First-principles data

Crystal & Symmetry & lab value & Theory & Remark & K/G & Speed of longitudinal sound waves [km s⁻¹] & S-wave velocity V_S [km s⁻¹] & Mean sound speed [km s⁻¹] & Debye temperature [K] & Minimum lattice thermal conductivity [W m⁻¹ K⁻¹] \\
\hline
monoclinic SnCdAg₂SeS₃ & Cm & - & r2SCAN+rVV10 & - & 4.51 & 3.79 & 1.57 & 1.78 & 181 & 0.45 \\
hexagonal AlCuPr & P6̄2m & - & r²SCAN & metallic, and in good metals electrons carry most of the heat & 2.31 & 4.33 & 2.27 & 2.54 & 274 & 0.65 \\
tetragonal In₄Rh₅Mn & P4/mmm & - & r²SCAN & metallic, and in good metals electrons carry most of the heat & 2.37 & 5.03 & 2.61 & 2.93 & 346 & 0.90 \\
hexagonal InTe & P6̄m2 & InTe (I4/mcm): Debye temperature 169 K (single crystal, calorimetric, T^3 term of the specific heat) & r2SCAN+rVV10 & - & 1.72 & 2.69 & 1.54 & 1.71 & 155 & 0.30 \\
orthorhombic CoSr₄SbO₈ & Cmmm & - & r2SCAN+U & - & 1.84 & 6.00 & 3.37 & 3.75 & 463 & 1.2 \\
rhombohedral Zr₃MnSe₆ & R3̄ & - & r²SCAN & metallic, and in good metals electrons carry most of the heat & 1.47 & 4.18 & 2.50 & 2.76 & 288 & 0.62 \\
tetragonal CoZrSi & P4/nmm & - & r²SCAN & metallic, and in good metals electrons carry most of the heat & 1.42 & 6.62 & 3.99 & 4.42 & 534 & 1.3 \\
monoclinic IrYF₇ & P2₁/c & - & r²SCAN & - & 1.77 & 4.24 & 2.41 & 2.67 & 329 & 0.86 \\
orthorhombic Ag₂SbAsS₄ & Imma & - & r²SCAN & - & 3.12 & 4.39 & 2.08 & 2.34 & 256 & 0.64 \\
Ag3CuS2 & P1 & - & r²SCAN & - & 4.79 & 2.90 & 1.17 & 1.33 & 143 & 0.38 \\
La2Pd2Al & Immm & - & r²SCAN & metallic, and in good metals electrons carry most of the heat & 3.24 & 3.95 & 1.85 & 2.08 & 217 & 0.52 \\
DyH2 & Fm-3m & - & r²SCAN & metallic, and in good metals electrons carry most of the heat & 1.51 & 4.62 & 2.74 & 3.04 & 399 & 1.1 \\
monoclinic Ni₂La₈C & C2/m & - & r²SCAN & metallic, and in good metals electrons carry most of the heat & 1.72 & 2.54 & 1.45 & 1.61 & 154 & 0.31 \\
triclinic URb₂Si₄O₁₂ & P1̄ & - & r²SCAN & - & 1.59 & 4.00 & 2.34 & 2.60 & 309 & 0.77 \\
orthorhombic AuCaSrSi₃ & Fmmm & - & r²SCAN & metallic, and in good metals electrons carry most of the heat & 1.40 & 5.32 & 3.22 & 3.56 & 376 & 0.82 \\
tetragonal Ga₂Rh₄NiY & P4/mmm & - & r²SCAN & metallic, and in good metals electrons carry most of the heat & 2.58 & 5.25 & 2.65 & 2.98 & 362 & 0.98 \\